When tetragonal ordered Cd0.5Zn0.5Se [P-4m2] ((001) biaxial strain, ε∥ = +2%, ε⊥ = 0) is calculated with PBEsol (remark: without LO-TO splitting), the highest zone-center phonon is 186 cm⁻¹.
When ScHf2N2 [Immm] is calculated with PBEsol (remark: without LO-TO splitting), the highest zone-center phonon is 543 cm⁻¹.
When triclinic ordered RuAl0.75In2.25 [P1] (+2.4% equibiaxial strain in (001)) is calculated with PBEsol (remark: without LO-TO splitting), the highest zone-center phonon is 336 cm⁻¹.
When AlB2-type NbB2 [P6/mmm] is calculated with HSE06 (remark: without LO-TO splitting), the highest zone-center phonon is 819 cm⁻¹.
When cubic ordered In0.75Ga0.25N [P-43m] is calculated with GFN1-xTB (tight binding) (remark: without LO-TO splitting), the highest zone-center phonon is 443 cm⁻¹.
We ran r2SCAN on monoclinic YAgSe2 [P2/m] (with the lattice vectors of YAgS2) (remark: without LO-TO splitting) and found that its highest zone-center phonon is 251 cm⁻¹.
When wolframite-type GaTaO4 (-1.2% equibiaxial strain in (001)) is calculated with B3LYP (remark: without LO-TO splitting), the highest zone-center phonon is 848 cm⁻¹.
We ran PBEsol on monoclinic TiNbGe2Si2 [C2] (remark: without LO-TO splitting) and found that its highest zone-center phonon is 378 cm⁻¹.
We ran r2SCAN on monoclinic PbCdSn2Te4 [P2/m] (remark: without LO-TO splitting) and found that its highest zone-center phonon is 116 cm⁻¹.
When tetragonal Ta3Mo2Co [P4/mmm] is calculated with HSE06 (remark: without LO-TO splitting), the highest zone-center phonon is 261 cm⁻¹.
When trigonal TaTi3S4Se4 [P3m1] (with the lattice vectors of TaMo3S4Se4) is calculated with r2SCAN+D3(BJ) (remark: without LO-TO splitting), the highest zone-center phonon is 421 cm⁻¹.
When rhombohedral CaReF6 [R-3m] (with the lattice vectors of SrReF6) is calculated with PBEsol (remark: without LO-TO splitting), the highest zone-center phonon is 600 cm⁻¹.
When tetragonal Ti4WPd3 [P4/mmm] is calculated with PET-MAD-S 1.6 (machine-learned potential) (remark: without LO-TO splitting), the highest zone-center phonon is 281 cm⁻¹.
When tetragonal FeNi3Al4 [P4/mmm] (+1.2% equibiaxial strain in (100)) is calculated with EAM (force field) (remark: without LO-TO splitting), the highest zone-center phonon is 277 cm⁻¹.
When rhombohedral CsFeF6 [R-3m] is calculated with r2SCAN (remark: without LO-TO splitting), the highest zone-center phonon is 682 cm⁻¹.
We ran PET-OMat-S (machine-learned potential) on orthorhombic ordered MgGe0.5Si0.5 [Amm2] (remark: without LO-TO splitting) and found that its highest zone-center phonon is 337 cm⁻¹.
We ran SOGGA on cubic YHfInGa [F-43m] (remark: without LO-TO splitting) and found that its highest zone-center phonon is 177 cm⁻¹.
When trigonal ordered TiS0.4Se1.2Te0.4 [P3m1] (+2% equibiaxial strain in (0001)) is calculated with rVV10 (remark: without LO-TO splitting), the highest zone-center phonon is 323 cm⁻¹.
We ran EAM (force field) on NiCu2 [C2/m] (remark: without LO-TO splitting) and found that its highest zone-center phonon is 293 cm⁻¹.
We ran r2SCAN on Al3BN4 [P-43m] (+0.5% biaxial strain in the (110) plane) (remark: without LO-TO splitting) and found that its highest zone-center phonon is 781 cm⁻¹.
When La2Cu4Zn2GaSn [C222] is calculated with r2SCAN (remark: without LO-TO splitting), the highest zone-center phonon is 209 cm⁻¹.
We ran r2SCAN on tetragonal Sr2Cu2CdO2Se2 [I4/mmm] (with the lattice vectors of Sr2Cu2ZnO2Se2) (remark: without LO-TO splitting) and found that its highest zone-center phonon is 798 cm⁻¹.
We ran PBEsol on rock-salt BaO [Fm-3m] (remark: without LO-TO splitting) and found that its highest zone-center phonon is 78 cm⁻¹. Measurements on BaO (Fm-3m) find a highest zone-centre phonon of 146 cm⁻¹ (infrared TO mode).
We ran r2SCAN on tetragonal BaLaS2F [P4/nmm] (-1% equibiaxial strain in (100)) (remark: without LO-TO splitting) and found that its highest zone-center phonon is 375 cm⁻¹.
When monoclinic SrP4 [P2_1/c] is calculated with PBEsol (remark: without LO-TO splitting), the highest zone-center phonon is 473 cm⁻¹.
When tetragonal Mg3Y2Hf [P4/mmm] is calculated with MACE-MPA-0 (machine-learned potential) (remark: without LO-TO splitting), the highest zone-center phonon is 244 cm⁻¹.
When tetragonal Cs2POF5 [I4mm] is calculated with PBEsol (remark: without LO-TO splitting), the highest zone-center phonon is 1030 cm⁻¹.
We ran AM05 on B8 MgTe (+1% equibiaxial strain in (0001)) (remark: without LO-TO splitting) and found that its highest zone-center phonon is 303 cm⁻¹.
We ran r2SCAN on orthorhombic V2O5 [Pmmn] (+1.5% equibiaxial strain in (100)) (remark: without LO-TO splitting) and found that its highest zone-center phonon is 1057 cm⁻¹. When unstrained V2O5 (layered V2O5 (PDF 41-1426), Pmmn) is measured, the highest zone-centre phonon is 996 cm⁻¹ (powder, operando Raman spectroscopy).
We ran PET-OMat-S (machine-learned potential) on orthorhombic InGa6As5Sb2 [Imm2] (pressure: 1.5 GPa) (remark: without LO-TO splitting) and found that its highest zone-center phonon is 257 cm⁻¹.
We ran PET-OMat-S (machine-learned potential) on tetragonal Rh2CuAl [I4/mmm] (with the lattice vectors of Pt2CuAl) (remark: without LO-TO splitting) and found that its highest zone-center phonon is 253 cm⁻¹.
When cubic PdTl2F6 [Fm-3m] is calculated with PBEsol (remark: without LO-TO splitting), the highest zone-center phonon is 585 cm⁻¹.